- thiourea (CH₄N₂S) phase VI, at p = 1.5 GPa: r²SCAN+D3(BJ) atomic volume 9.5 Å3/atom
- InAlPAs (No. 156): optB88-vdW bulk modulus B 62 GPa
- Li2CAs2 (I4/mmm): GGA-PBEsol density 2.219 g/cc, average distance from each atom to its closest neighbor 2.128 Å, cell parameter a 5.122 Å, unit-cell parameter c 10.02 Å, mean radius of the first coordination shell around the arsenic site 1.770 Å
- NbMoS₄ (No. 160): GFN1-xTB (tight binding) (remark: doubtful: it relaxed to a cell whose proportions differ from the given one's by over 8%) atomic volume 16.8 Å3/atom
- BaIrPtO6 (P312), -0.5% biaxial strain in the (0001) plane: GGA-PBEsol net spin moment 0.17 μB per atom
- YLa3O6 (R-3): vdW-DF calculated smallest direct gap 3.971 eV
- VRu₇ (No. 187): r²SCAN+rVV10 mean density of states in a window of roughly ±0.2 eV centred on EF 0.968 states/eV per atom
- Tl₂LiTiCl₆ (No. 164): r²SCAN calculated energy band gap 0.59 eV
- In3GaAl2As6 (Cm): TPSS directionally averaged hole effective mass (harmonic mean) 0.088 m₀, median energy of optical transitions 3.526 eV
- L10 CoPt (P4/mmm), +1% uniaxial strain along [001], other dimensions held: HSE mean density of states in a window of roughly ±0.2 eV centred on EF 0.425 states/eV per atom, degree of spin polarisation around EF -45.79 %, largest atomic spin magnetic moment 2.362 Bohr magnetons [experimental value: CoPt (P4/mmm): ordered moment = 1.7 μB (for Co, on a powder)]
- Na₃NbS₂Se₂ (No. 35): vdW-DF-C09 calculated smallest direct gap 2.624 eV
- TaNb₂MoC₄ (No. 2), atomic ordering with C2/m symmetry: r²SCAN+SOC mean density of states in a window of roughly ±0.4 eV centred on EF 0.348 states/eV per atom